First-principles data

Crystal, Space group, Case, observed, Method, Result
Ge2N2O, "Cmc2_1, #36", under biaxial strain of +1.6% in the (001) plane, "Ge2N2O (Cmc21): a = 9.312, b = 5.755, c = 5.105 Å (time-of-flight neutron diffraction, on the paper's own axes)", r2SCAN meta-GGA, lattice parameter a 9.479 Å; unit-cell parameter b 5.867 Å; lattice parameter c 5.106 Å; D_calc 4.428 g/cm3; ⟨dNN⟩ 1.788 Å; minimum first-shell distance around Ge 1.764 Å
BeZnTe2, "Cm, #8", -, -, HSE06 hybrid DFT, lattice parameter a 13.77 Å; unit-cell parameter b 4.151 Å; lattice parameter c 7.239 Å; D_calc 5.369 g/cm3; ⟨dNN⟩ 2.495 Å; β (conventional cell) 99.69 °
Si-III, -, at a pressure of 2 GPa, "Si (Si (III), bcc, Ia-3): a = 6.62 Å (metastable at atmospheric pressure, recovered after decompression); Si (Si-III (gamma), cubic, Ia-3): density 2.559 g/cm³ (metastable, after pressure release)", r2SCAN meta-GGA, lattice parameter a 6.599 Å; D_calc 2.597 g/cm3; ⟨dNN⟩ 2.310 Å; minimum first-shell distance around Si 2.310 Å; longest Si bond length in the first coordination shell 2.376 Å; relative volume change -2.037 %
Nb2WMo4, "R3m, #160", -, -, r2SCAN meta-GGA, lattice parameter a 4.510 Å; lattice parameter c 19.37 Å; D_calc 11.00 g/cm3; ⟨dNN⟩ 2.743 Å